{"compound": "Rb₂PbF₆", "space_group": "P6₃mc, no. 186", "method": "r2SCAN", "static permittivity": 7.1}
{"compound": "LaCuBi₂", "space_group": "P4/nmm, no. 129", "method": "r2SCAN+rVV10", "energy of formation [eV/atom]": -0.65}
{"compound": "AlAsO₃", "space_group": "Pnma, no. 62", "method": "G0W0 from r2SCAN, before the exciton", "calculated band gap by G0W0, before the exciton [eV]": 5.67}
{"compound": "LaB₂C₂", "space_group": "P4/mbm, no. 127", "method": "PBEsol", "rise of pressure for each kelvin at fixed volume and 300 K by PBEsol [MPa/K]": 2.41}
{"compound": "KCu₄S₃", "space_group": "P4/mmm, no. 123", "method": "r2SCAN+rVV10", "net moment [μB/atom]": 0.00}
{"compound": "Na₂CaGeO₄", "space_group": "I-42m, no. 121", "method": "a learned potential, harmonic, on a structure that the potential relaxed and DFT didn't", "lowest optical phonon at Γ (negative if imaginary) by a learned potential [cm⁻¹]": 94, "highest phonon at Γ without the LO shift by a learned potential [cm⁻¹]": 729, "lowest phonon among the waves that double the cell (negative if imaginary) by a learned potential [cm⁻¹]": -108, "most imaginary phonon (negative, or 0 if there is none) by a learned potential [cm⁻¹]": -108, "top of the phonon spectrum by a learned potential [cm⁻¹]": 795}
{"compound": "BaHSCl", "space_group": "C2/m, no. 12", "method": "rev-vdW-DF2", "energy of formation [eV/atom]": -1.61}
{"compound": "URe₂B₂C", "space_group": "Immm, no. 71", "method": "r2SCAN", "energy of formation [eV/atom]": -0.26}
{"compound": "SrAlTcO₆", "space_group": "F-43m, no. 216", "method": "PBEsol", "remark": "without LO-TO splitting", "top optical phonon [cm-1]": 875}
{"compound": "AgScSe₂", "space_group": "P-42₁m, no. 113", "method": "r2SCAN, averaged at 300 K", "mean hole mass [mₑ]": 0.51}
{"compound": "Sc2NS", "space_group": "P63/mmc", "method": "r2SCAN+rVV10", "density [g/cm³]": 3.96, "energy above competing phases [meV/atom]": 35, "cohesive energy [eV/atom]": 6.25, "states at Fermi level [per eV per atom]": 0.41}
{"compound": "Au₄Al", "space_group": "P2₁3, no. 198", "method": "r2SCAN", "energy of formation [eV/atom]": -0.21}
{"compound": "NaLi2Cl3", "space_group": "Cmc21", "method": "r2SCAN, harmonic", "lowest optical phonon at Γ (negative if imaginary) by r2SCAN [cm⁻¹]": 64, "highest phonon at Γ without the LO shift by r2SCAN [cm⁻¹]": 371, "lowest phonon among the waves that double the cell (negative if imaginary) by r2SCAN [cm⁻¹]": 23, "most imaginary phonon (negative, or 0 if there is none) by r2SCAN [cm⁻¹]": 0, "top of the phonon spectrum by r2SCAN [cm⁻¹]": 425, "mean phonon frequency by r2SCAN [cm⁻¹]": 202}
{"compound": "LiMnAs", "space_group": "R-3m", "method": "r2SCAN", "density-of-states mass of the electrons [mₑ]": 1.90, "electron mass in the lightest direction [mₑ]": 0.58, "electron mass in the heaviest direction [mₑ]": 1.05, "electrons' distance to the next band at their edge [eV]": 0.83, "density-of-states mass of the holes [mₑ]": 2.15, "hole mass in the lightest direction [mₑ]": 0.32}
{"compound": "CsHgSb", "space_group": "P4/nmm, no. 129", "method": "optB86b-vdW", "energy of formation [eV/atom]": -0.35}
{"compound": "CaZn3", "space_group": "P63/mmc", "method": "PBE", "net moment [μB/atom]": 0.00}
{"compound": "CaTiF₆", "space_group": "Fm-3m, no. 225", "method": "r2SCAN", "energy of formation [eV/atom]": -3.91}
{"compound": "BiNb₂S₄", "space_group": "R-3m, no. 166", "method": "PBEsol", "logarithmic mean energy of the phonons that couple [meV]": 13.9, "London penetration depth without defects [nm]": 63, "coherence length without defects [nm]": 235, "spread of the superconducting gap over the Fermi surface [%]": 188, "product of λ and the phonons' mean square energy [meV²]": 296}
{"compound": "Mo₂AsPTe₂", "space_group": "P6₃mc, no. 186", "system": "non-spin-polarized", "method": "r2SCAN+D4", "density [g/cm³]": 7.09}
{"compound": "MgAl₂Te₄", "space_group": "R-3m, no. 166", "system": "carriers: electrons", "method": "a calculation of masses (PBEsol's bands fitted to HSE06's, with spin-orbit coupling)", "electron mass in HSE06, in the lightest direction [mₑ]": 0.28, "electron mass in HSE06, in the heaviest direction [mₑ]": 0.54, "density-of-states mass of the electrons in HSE06 [mₑ]": 1.40, "assured density-of-states mass of the electrons in HSE06 [mₑ]": 0.30, "complexity factor of the electrons in HSE06": 8.5, "assured complexity factor of the electrons in HSE06": 1.3}
{"compound": "CsSrPS₄", "space_group": "Pnma, no. 62", "method": "r2SCAN+rVV10", "density [g/cm³]": 3.24, "energy above competing phases [meV/atom]": -51, "cohesive energy [eV/atom]": 4.07}
{"compound": "Th₂SnPo", "space_group": "R-3m, no. 166", "method": "PBEsol with the coupling to phonons", "Sommerfeld coefficient γ [mJ/(mol K²)]": 9.29}
{"compound": "MgHg2Se3", "space_group": "P3m1", "method": "optB86b-vdW", "energy of formation [eV/atom]": -0.50}
{"compound": "Heusler Pd₂MnAl", "space_group": "Fm-3m, no. 225", "method": "r2SCAN", "energy of formation [eV/atom]": -0.72}
{"compound": "MgNiGe2", "space_group": "Pbam", "method": "r2SCAN", "energy of formation [eV/atom]": -0.14}
{"compound": "Sr₄N₂HCl", "space_group": "R-3m, no. 166", "method": "r2SCAN", "electronic permittivity by r2SCAN": 4.67}
{"compound": "CdSiSe₂S", "space_group": "P4₂/mnm, no. 136", "method": "r2SCAN", "net moment [μB/atom]": 0.00}
{"compound": "LiTaO2", "space_group": "P63/mmc", "method": "r2SCAN", "density [g/cm³]": 9.63, "energy above competing phases [meV/atom]": -28, "cohesive energy [eV/atom]": 6.39}
{"compound": "Sb₂S₃", "space_group": "P2₁/m, no. 11", "measured": "Sb2S3 (Pnma): volume 24.33 Å³/atom (225 K, diffraction)", "method": "r2SCAN", "volume [Å³/atom]": 26.3}
{"compound": "Pb₂(CO₃)I₂", "space_group": "P2₁/c, no. 14", "method": "r2SCAN+rVV10", "change of the mean refractive index with pressure [10⁻³ per GPa]": 36.02, "largest stress-optic coefficient [per TPa]": 29.5, "largest acousto-optic figure of merit for longitudinal sound [10⁻¹⁵ s³/kg]": 117, "largest Brillouin figure n⁷p²/ρv [10⁻⁹ m² s/kg]": 924.5}
{"compound": "La₂ZnCoO₆", "space_group": "R-3, no. 148", "method": "r2SCAN+U", "energy of formation [eV/atom]": -2.59}
{"compound": "LiNbO3-type MgTiO₃", "space_group": "R3c, no. 161", "system": "temperature: 300", "method": "r2SCAN", "share of the heat-carrying phonons' scattering that is by four-phonon collisions at 300 K by the Boltzmann equation in r2SCAN [%]": 4, "free path beyond which half of the heat is carried at 300 K by the Boltzmann equation in r2SCAN [nm]": 30.9}